With LAK, we obtain for Br₂Pb (Cmce, no. 64) (remark: doubtful: a label or description may not fit the structure that was computed) a theoretical band gap of 3.05 eV. When Br2Pb (Pnma) is measured, the band gap is 4.1 eV (8 K, two-photon excitation spectroscopy). Calculations on a monoclinic Ga₂O₃(100) slab (6.1 Å film) with HSE06@PBE yield a theoretical band gap of 3.69 eV. In the lab, bulk Ga2O3 (β, C2/m) shows an optical gap of 4.7 eV (single crystal, (100) face, UV transmission). With DFT-LDA, we obtain for an Al₁₂Nb(001) slab (Im3̄, no. 204) (7.6 Å film) a theoretical band gap of 0.00 eV. With HSE06@PBE, we obtain for a HfO₄Zr(010) slab (Pmmn, no. 59) (7.1 Å film) a theoretical band gap of 5.41 eV. With GGA-PBE, we obtain for an AlNW₂(101̄0) slab (P6₃/mmc, no. 194) (4.9 Å film) a theoretical band gap of 0.00 eV. With GGA-PBEsol, we obtain for a Mg₂N₄SiSn(100) slab (I4̄, no. 82) (9.4 Å film) (remark: doubtful: the gap is so narrow that the bands may be crossed or inverted) a theoretical band gap of 0.14 eV. With GGA-PBE, we obtain for a SiTi(010) slab (Cmmm, no. 65) (10.5 Å film) a theoretical band gap of 0.00 eV. Experimentally, bulk SiTi (Pnma) has a band gap of 0 eV (metallic, no gap). With GGA-PBEsol, we obtain for a CoPd(100) slab (Pmmn, no. 59) (7.9 Å film) a theoretical band gap of 0.00 eV. Experiment gives bulk Pd0.5Co0.5 (alloy) a band gap of 0 eV (metallic, no gap). Calculations on AsBe₃La₂P₃ (P6̄m2, no. 187) with AM05 yield a theoretical band gap of 0.00 eV. Calculations on a cubic Br₆K₂Pt(111) slab (12.2 Å film) with HSE06@PBE yield a theoretical band gap of 2.34 eV. With GGA-PBEsol, we obtain for an AuIrNi₂(110) slab (Pmmm, no. 47) (8.7 Å film) a theoretical band gap of 0.00 eV. Calculations on LiNaNbO₆Ta (R3, no. 146) with PBE0@PBE yield a theoretical band gap of 5.81 eV. Calculations on an AlGa₄P₅(100) slab (Imm2, no. 44) (7.8 Å film) with HSE06@PBE yield a theoretical band gap of 2.03 eV. With GGA-PBE, we obtain for a rock-salt SeY(001) slab (Fm3̄m, no. 225) (11.4 Å film) a theoretical band gap of 0.00 eV. Experimentally, bulk SeY (Fm-3m) has a band gap of 0 eV (a metal, no gap). With HSE06@PBE, we obtain for Al₂GaIn₃N₆ (Cm, no. 8) a theoretical band gap of 2.21 eV. Calculations on Cl₆CsGe₂Rb (Pm, no. 6) with HSE06@PBE yield a theoretical band gap of 4.62 eV.